DFT results

When InSnP (F-43m) is calculated with LDA, the volume is 26.2 Å³/atom.
When 3R-tantalum diselenide is calculated with optB88-vdW, the volume is 22.6 Å³/atom. When TaSe2 (P63/mmc) is measured, the volume is 21.58 Å³/atom (diffraction).
When triclinic Sn2PbGe3Te6 (P1) is calculated with SevenNet-l3i5 (machine-learned potential), the volume is 31.3 Å³/atom.
We ran PET-OMAD-S (machine-learned potential) on rhombohedral ordered Sn0.5Ge0.2Si0.3 (R3m) and found that its volume is 27.5 Å³/atom.